Simulation summary

formula & symmetry & case & method & remark & result & measured \\
\hline
rock-salt NiO & - & - & LDA & doubtful & density of electronic states g(E) within roughly 0.2 eV on either side of the Fermi level 0.885 states/eV per atom; average Fermi velocity 4.279 10⁵ m/s & - \\
tetragonal lithium aluminum silicide (LiAlSi) & P4/nmm & neutral Li on the Si site (Li_Si), 24 atoms per supercell & r²SCAN & - & density of electronic states g(E) within roughly 0.4 eV on either side of the Fermi level 0.191 states/eV per atom & - \\
orthorhombic titanium tantalum carbide (TiTa3C4) & Pmmm & Sc-on-Ta substitution (Sc_Ta) (site 2 of 2), substituted fraction x = 1/12 & PBE & doubtful & substitution energy -0.52 eV & - \\
trigonal Ag1 P2 S6 Sc1 & P-31c & La-on-Sc substitution (La_Sc), substituted fraction x = 1/4 & PBEsol & doubtful: it includes the strain energy of another functional's geometry & substitution energy 0.14 eV & - \\
rhombohedral S1 Sb2 Se1 Te1 & R3m & 2D form, 2 monolayers & HSE06@PBE & - & theoretical band gap E_g 0.58 eV & - \\
monoclinic tantalum palladium sulfide (Ta2PdS6) & C2/m & 2D form, 1L & LDA & - & density of electronic states g(E) within roughly 0.2 eV on either side of the Fermi level 0.157 states/eV per atom & - \\
tetragonal cobalt nickel silicide (CoNiSi2) & P4/mmm & - & PBEsol & - & density of electronic states g(E) within roughly 0.2 eV on either side of the Fermi level 0.527 states/eV per atom; average Fermi velocity 4.134 10⁵ m/s & - \\
hexagonal Pd2Si & - & - & PBEsol & - & E_form -0.76 eV/atom & formation enthalpy = -240 kJ/mol (298 K) \\
orthorhombic zirconium titanium niobium nitride (ZrTiNbN3) & Imm2 & - & r²SCAN & - & density of electronic states g(E) within roughly 0.4 eV on either side of the Fermi level 0.393 states/eV per atom & - \\
Ga4Al4N5P3 & Pm & - & PBE & - & E_form -0.53 eV/atom & - \\
rhombohedral ordered Ga0.5Al0.5P0.5Sb0.5 (11-20) surface & R3m & 4.2 Å thick film & PBEsol & - & surface energy σ 0.49 J/m2 & - \\
B20 MnSi (001) surface & - & 4.5 Å thick film & PBEsol & - & density of electronic states g(E) within roughly 0.2 eV on either side of the Fermi level 0.636 states/eV per atom; electron spin polarization in an energy window around E_F -22.93 %; largest single-site spin moment (m_max) 2.617 Bohr magnetons & - \\
monoclinic indium gallium aluminum phosphide (InGa3Al3P7) & Cm & - & PBEsol & - & lattice constant a 12.92 angstrom; unit cell dimension b 3.897 angstrom; lattice parameter c 11.71 angstrom; conventional-cell β 95.79 ° & - \\
orthorhombic Ca2Ge (010) surface & - & 4.8 Å thick film & LDA & doubtful: it includes the strain energy of another functional's geometry & surface energy σ 0.77 J/m2 & - \\
GaAs & I-4m2 & Zn substituting for Ga, under -3% of biaxial strain in the (001) plane, 1 in 16 & PBEsol & - & lattice constant a 3.883 angstrom; lattice parameter c 5.864 angstrom; ⟨d⟩ from the doped site to its 4 NNs 2.394 angstrom; relative change in volume per atom -0.155 % & - \\
B20 NiSi (001) surface & - & 6.8 Å thick film & PET-MAD-S 1.6 (machine-learned potential) & - & surface energy σ 0.99 J/m2 & - \\
orthorhombic Al2 B4 N1 P5 & C222 & - & MACE-MPA-0 (machine-learned potential) & - & volume 13.0 Å3/atom & - \\
trigonal C2 Si1 Ti1 & P3m1 & +2% biaxial strain in the (0001) plane, indexed on the ordered cell & PBE0 & - & theoretical largest eigenvalue gap in the neighborhood of the Fermi level 2.723 eV; theoretical E_gap (HOMO-LUMO) 2.723 eV & - \\
Nb & - & - & rSCAN & doubtful & density of electronic states g(E) within roughly 0.4 eV on either side of the Fermi level 1.357 states/eV per atom & - \\
NbRu2Al & Fm-3m & (110) surface, 4.3 Å film & SevenNet-l3i5 (machine-learned potential) & - & surface energy σ 2.40 J/m2 & - \\
tetragonal indium gallium phosphide (In2GaP3) & I-4m2 & - & PBEsol+D3(BJ) & - & theoretical band gap E_g 0.92 eV & - \\
Al3GaO6 & R3 & neutral H interstitial, 40-atom cell & PBE & - & theoretical largest eigenvalue gap in the neighborhood of the Fermi level 4.019 eV; theoretical E_gap (HOMO-LUMO) 0.000 eV & Al3GaO6 (alloy, R-3c): band gap = 7.88 eV (film, XPS energy-loss onset) \\
tetragonal bismuth niobium vanadium oxide (Bi2NbVO8) & I-4m2 & (100) surface, 3.7 Å thick film & PBEsol & - & surface energy σ 0.37 J/m2 & - \\
In & I4/mmm & (101) surface, 8.1 Å film & MACE-MPA-0 (machine-learned potential) & doubtful & surface energy σ 0.31 J/m2 & In (I4/mmm): mean surface energy = 0.63 J/m² (generally measured just below melting point) \\